First-principles data

Se4 Sn2 Sr1 [Fdd2]
functional: vdW-DF-cx
remark: it relaxed far from the starting structure
V/N: 29.0 Å^3/atom
experiment: volume 28.99 Å³/atom (293 K, diffraction)